First-principles data

tetragonal LaTa$_{2}$Ir$_{2}$ [#139], substitutional Ni impurity at the Ir site, dopant: Ni, 10% / BLYP / density of states within about 0.4 eV of the Fermi level: 0.694 states/eV per atom
TaNbGe [Pnma] / SevenNet-l3i5 (machine-learned potential) / energy of formation: -0.4 eV per atom
tetragonal ordered Mg$_{0.4}$Zn$_{0.6}$Te(100) [#119], 6.6 Å thick film / HSE06 / mean distance to the nearest neighbour: 2.657 Å / distance between the film's outermost nuclei: 4.789 Å / shortest distance between two atoms: 2.610 Å
monoclinic Ca$_{2}$Co$_{5}$Ge$_{4}$ [#12] / PET-OMat-S (machine-learned potential) / shear modulus (Hill average): 45.60 GPa / Young's modulus (Hill average): 116.1 GPa / highest zone-centre vibration of the computed cell: 323.9 cm⁻¹ / Poisson's ratio (Hill average): 0.273 / longitudinal speed of sound in a polycrystal: 4.895 km/s / transverse speed of sound in a polycrystal: 2.734 km/s
tetragonal CaMg$_{2}$Cu$_{2}$ [#139], substitutional Co impurity at the Cu site, 1 in every 10 substituted / r2SCAN+rVV10 / density of states within about 0.4 eV of the Fermi level: 0.478 states/eV per atom
monoclinic Y$_{2}$CoNiSn [#6] / PET-OMat-S (machine-learned potential) / energy of mixing from Y2Ni2Sn and Y2Co2Sn in the Cmmm structure: 25.61 meV/atom
orthorhombic Cr$_{3}$FeCo$_{4}$ [#42] / r²SCAN (remark: doubtful: it includes the strain energy of another functional's geometry) / energy of mixing from CrCo and FeCo in the Pmma structure: 43.35 meV/atom
Sc4Ag2ZnAl [R-3m], neutral Ag-on-Sc antisite (14-fold site), 32-atom cell / r²SCAN / density of states within about 0.4 eV of the Fermi level: 0.731 states/eV per atom
monoclinic RbGaP [#12], neutral Ga vacancy, 36-atom supercell, referenced to the pure elements / r²SCAN / defect formation energy: 2.5 eV
zinc monoxide, substitutional Pt impurity at the Zn site, 1 in every 18 substituted / N12 / net spin moment of the cell: 2 μB / largest spin moment on one atom: 1.152 μB
monoclinic Ga$_{6}$N$_{5}$Sb [#6], neutral N vacancy (site 3 of 5), 24-atom supercell / r²SCAN / mean outward shift of the defect site's first shell of neighbours: -0.053 Å / largest shift of a host atom: 0.339 Å
InGeI3 [Cmcm], Pb substituting for In, 1 in 6 / r²SCAN / lattice constant a: 4.409 Å / lattice constant b: 14.59 Å / lattice constant c: 11.47 Å / mean distance from the doped site to its 8 nearest neighbours: 3.514 Å / change in volume per atom: -0.451 %
triclinic RbSbS$_{2}$ [#2] / r²SCAN / computed widest gap near the Fermi level: 1.980 eV / computed gap between filled and empty levels: 1.980 eV
chalcopyrite zinc tin diphosphide, substitutional Ta impurity at the Zn site, 1 in every 8 substituted / HISS / computed widest gap near the Fermi level: 0.635 eV / computed gap between filled and empty levels: 0.000 eV [measured: undoped ZnSnP2 (I-42d): band gap 1.69 eV (295 K, band-to-band photoluminescence)]
orthorhombic ordered Cd$_{0.75}$Hg$_{0.25}$S [#38] / PBEsol / volume: 25 Å³ per atom
monoclinic ordered In$_{0.2}$Ga$_{0.8}$As$_{0.8}$Sb$_{0.2}$ [#8], neutral As vacancy (site 4 of 4), 30-atom supercell, referenced to the pure elements / mBEEF (remark: doubtful: it includes the strain energy of another functional's geometry) / defect formation energy: 3.8 eV
tetragonal Sc$_{3}$Zn$_{2}$Ga(110) [#123], 4.7 Å thick film / HSEsol (remark: doubtful: it includes the strain energy of another functional's geometry) / surface energy: 1.5 J/m²
monoclinic PtSeTe [#12] / vdW-DF-C09 / density of states within about 0.4 eV of the Fermi level: 0.360 states/eV per atom
orthorhombic ordered Hg$_{0.25}$Zn$_{0.75}$S$_{0.25}$Te$_{0.75}$(010) [#38], 21.2 Å thick film / Stillinger-Weber (force field) / surface energy: 0.6 J/m²
tetragonal ditantalum silicide [#140], substitutional Mn impurity at the Si site, 1 in every 8 substituted / LAK / density of states within about 0.4 eV of the Fermi level: 0.529 states/eV per atom
V2TaNbO8 [Immm], neutral Ta-on-V antisite, 36-atom cell / r²SCAN / density of states within about 0.4 eV of the Fermi level: 0.266 states/eV per atom / spin polarisation near the Fermi level: 81.54 % / net spin moment of the cell: 11.98 μB / largest spin moment on one atom: 1.836 μB
NaPoSe2 [I41/amd], (101) surface, 16.0 Å film / r²SCAN (remark: doubtful) / density of states within about 0.2 eV of the Fermi level: 0.297 states/eV per atom
ZrNiGe [Pnma], (100) surface, 6.5 Å film / GAM / density of states within about 0.2 eV of the Fermi level: 0.815 states/eV per atom
tetragonal LiAg$_{3}$I$_{4}$ [#121] / DD-r2SCANH / computed widest gap near the Fermi level: 3.961 eV / computed gap between filled and empty levels: 3.961 eV